RbLiZnSe2 (I-4m2) was studied in DFT-PBEsol (remark: without LO-TO splitting), where its top optical phonon equals 376 cm⁻¹.
tetradymite-type Bi2Te2Se (uniaxial strain ε = +3% along [1-100]) was studied in DFT (LDA) (remark: without LO-TO splitting), where its top optical phonon equals 148 cm⁻¹. Measurements on unstrained Bi2Te2Se (ordered tetradymite, quintuple layers Te-Bi-Se-Bi-Te, R-3m) find a highest zone-centre phonon of 154.6 cm⁻¹ (single crystal, 10 K, Raman scattering).
tetragonal ordered Cd0.6Hg0.4Se (I-4m2, No. 119) was studied in Stillinger-Weber (force field) (remark: without LO-TO splitting), where its top optical phonon equals 255 cm⁻¹.
rhombohedral MgAl2Se4 (R-3m, No. 166) was studied in vdW-DF3-opt2 (remark: without LO-TO splitting), where its top optical phonon equals 462 cm⁻¹.
tetragonal Zr2NbAu (P4/mmm, No. 123) was studied in DFT-HSE06 (remark: without LO-TO splitting), where its top optical phonon equals 201 cm⁻¹.
orthorhombic TaIr5 (Cmmm, No. 65) (+0.75% (001) biaxial strain) was studied in DFT-PBEsol (remark: without LO-TO splitting), where its top optical phonon equals 203 cm⁻¹.
monoclinic ordered Hf0.5Zr0.5S2 (P2/m, No. 10) was studied in r²SCAN+D3(BJ) (remark: without LO-TO splitting), where its top optical phonon equals 345 cm⁻¹.
Within DFT-r2SCAN, monoclinic In4BAs2PSb2 (Cm, No. 8) (-2.4% (001) biaxial strain) (remark: without LO-TO splitting) is found to have a top optical phonon of 579 cm⁻¹.
Within MACE-MPA-0+D3(BJ) (machine-learned potential), In4Se3S (R3m) (+1% uniaxial strain along [11-20]) (remark: without LO-TO splitting) is found to have a top optical phonon of 264 cm⁻¹.
tetragonal HfZr2Cu (P4/mmm, No. 123) (under biaxial strain of +1.6% in the (001) plane, other dimensions fixed) was studied in DFT-r2SCAN (remark: without LO-TO splitting), where its top optical phonon equals 166 cm⁻¹.
Within DFT-r2SCAN, tetragonal In2GaAsSb2 (I-4m2, No. 119) (remark: without LO-TO splitting) is found to have a top optical phonon of 213 cm⁻¹.
Within MACE-MPA-0 (machine-learned potential), orthorhombic Ti2SnO6 (Ima2, No. 46) (remark: without LO-TO splitting) is found to have a top optical phonon of 863 cm⁻¹.
Within DFT-HSE06, orthorhombic B3AlP3As (Amm2, No. 38) (1.5 GPa) (remark: without LO-TO splitting) is found to have a top optical phonon of 733 cm⁻¹.
cubic LiHfRhPb (F-43m, No. 216) was studied in DFT-PBEsol (remark: without LO-TO splitting), where its top optical phonon equals 372 cm⁻¹.
Hg4BeSeTe4 (R3m) was studied in DFT-r2SCAN (remark: without LO-TO splitting), where its top optical phonon equals 456 cm⁻¹.
Within DFT-PBEsol, cubic PtCoZnGa (F-43m, No. 216) (remark: not the ground state; without LO-TO splitting) is found to have a top optical phonon of 210 cm⁻¹.